Calculated properties

Ag2SI4 (I4/m) was studied in MACE-MPA-0 (machine-learned potential) (remark: doubtful: it relaxed to a cell whose proportions differ from the given one's by over 8%), where its bulk modulus equals 7 GPa.

Within DFT-PBEsol, ordered Cs0.25K0.75Cl (Cmmm, no. 65) is found to have an arithmetic mean of the Voigt and Reuss shear moduli of 8.72 GPa, an E_VRH of 22.36 GPa, a Voigt-Reuss-Hill Poisson ratio ν_VRH of 0.282, a longitudinal wave velocity of the polycrystalline aggregate of 3.421 km/s and a speed of sound (shear waves, polycrystal) of 1.886 km/s.

NaBeAs (P63/mmc, no. 194) was studied in DFT-HSE06, where its volume equals 18.7 Å³/atom. As measured, it has a volume of 18.85 Å³/atom (diffraction).

RbTlSn2Cl6 (R3, no. 146) (using the RbTlPb2Cl6 cell parameters) was studied in DFT-r2SCAN, where its calculated energy gap equals 2.87 eV.

Within DFT (LDA), RaPdO3 (P63mc, no. 186) is found to have an average electron effective mass of 1.14 m_e.

La3Au3SbP2H3 (R3, no. 146) was studied in rMS-RPBEl, where its formation energy equals -0.79 eV per atom.

InSnBi (F-43m, no. 216) was studied in DFT (LDA), where its formation energy equals 0.13 eV per atom.

Within DFT-r2SCAN, Mg2HgGe (Fm-3m, no. 225) (remark: without LO-TO splitting) is found to have a top zone-centre optical mode of 198 cm^-1.

Within DFT-HSE06, oxide argyrodite Li6PO5Br is found to have a formation energy of -2.29 eV per atom.

ScZrZn (P4/nmm, no. 129) was studied in DFT-HSE06 (remark: without LO-TO splitting), where its top zone-centre optical mode equals 212 cm^-1.

Within TASK, PbS (R3m) is found to have a calculated energy gap of 2.67 eV. In the lab, PbS (Fm-3m) shows a band gap of 0.41 eV (powder, diffuse reflectance).

NaK2I3 (P-3m1) was studied in PET-OMat-S (machine-learned potential), where its bulk modulus equals 12 GPa.

Y2SiAlC (P4/mmm, no. 123) was studied in DFT-HSE06, where its calculated energy gap equals 0.00 eV.

Within DFT (LDA), NbCo3Al2 (P4/mmm, no. 123) is found to have a volume of 11.8 Å³/atom.

Within DFT-r2SCAN, TiP-type zirconium monoarsenide (pressure: 10 GPa) is found to have an ab-plane electron-phonon resistivity at room temperature of 24.73 μΩ cm, a phonon-limited resistivity along the c axis at room temperature of 38.24 μΩ cm, an electron-phonon coupling constant λ of 0.214 and an electronic mean free path ℓ at room temperature of 10.00 nm. Experiment gives ZrAs (P63/mmc) at ambient pressure a resistivity of 393 μΩ cm (powder, 300 K, four-lead).

Within DFT-r2SCAN, MgHgZn2Te4 (P-4m2, no. 115) is found to have a volume of 31.5 Å³/atom.

MnRh2Sb (Fm-3m, no. 225) (using the MnCo2Sb cell parameters) was studied in PBEsol+SOC, where its average DOS within approximately ±0.2 eV of the Fermi level equals 0.913 states/eV per atom, its highest spin moment of any atom equals 3.556 μ_B and its maximum absolute m_orb over all atomic sites equals 0.024 μ_B.

Within mBJ, Ti3Pt3Ge2Pb (I-4m2, no. 119) (remark: doubtful) is found to have an average electron effective mass of 2.78 m_e.

Within HISS, MgIn3Ga2O8 (Imm2, no. 44) is found to have a volume of 12.0 Å³/atom.

Within HSE06+D3(BJ), wurtzite HgS (P63mc) (remark: doubtful: it includes the strain energy of another functional's geometry) is found to have a total energy per atom referenced to the zinc-blende (B3) structure of 2.77 meV atom⁻¹.

Within r2SCAN+rVV10, Ta2SnVS8 (Pmm2, no. 25) (remark: doubtful: it includes the strain energy of another functional's geometry) is found to have a formation energy of -0.90 eV per atom.

SnSb2Te4 (R-3m, no. 166) was studied in DFT-HSE06, where its calculated energy gap equals 0.53 eV.

ZnSiSb2 (I-42d) was studied in SevenNet-0+D3(BJ) (machine-learned potential), where its volume equals 27.1 Å³/atom.

Within DFT-r2SCAN, Hf2MoSb (P4/mmm, no. 123) is found to have a formation energy of -0.34 eV per atom.

SnPb2Si (R3m) was studied in DFT-r2SCAN, where its bulk modulus equals 40 GPa.

BaAl2Ge2O8 (P-3, no. 147) was studied in mTASK, where its average electron effective mass equals 0.55 m_e.

Within EAM (force field), hcp Fe (P63/mmc) (+0.75% biaxial strain in the (11-20) plane) (remark: without LO-TO splitting) is found to have a top zone-centre optical mode of 208 cm^-1.

Within DFT-r2SCAN, Ba4Zn (I4/m, no. 87) is found to have a volume of 51.0 Å³/atom.

Within DFT-r2SCAN, Ag3NbS2TeSe (Cm) is found to have an ε(0) of 5.8.

Within DFT-r2SCAN, InBiO3 (R-3) is found to have a D_calc of 8.617 g cm⁻³, a mean NN distance of 2.188 Å, a unit-cell parameter a of 5.831 Å, a lattice parameter c of 14.60 Å and a ⟨d_NN⟩ (In site, 6-fold coordination) of 2.208 Å.

PbMnF6 (R-3m, no. 166) was studied in PBEsol+DMFT, where its highest long-lived on-site d-electron moment in the paramagnetic (PM) phase equals 2.941 μ_B and its maximum equal-time d-shell moment equals 3.095 μ_B.

BaSrMg4As4 (C2/m, no. 12) was studied in PET-OMAD-S (machine-learned potential), where its speed of sound (shear waves, polycrystal) equals 2.857 km/s and its elastic Debye temperature θ_D equals 319.2 K.